Simulation summary

DFT (PBEsol) run on lanthanum sesquiselenide (La₂Se₃) (P3̄m1, #164) finished: theoretical band gap = 1.7 eV [expt.: La2Se3 (I-43d): band gap 2.3 eV]
PBEsol+D3 run on β-cristobalite silicon dioxide (I4̄2d, #122) (remark: doubtful: it relaxed to a cell whose proportions differ from the given one's by over 8%) finished: volume = 13 Å³ per atom [expt.: SiO2 (P3221): volume 12.57 Å³/atom (diffraction)]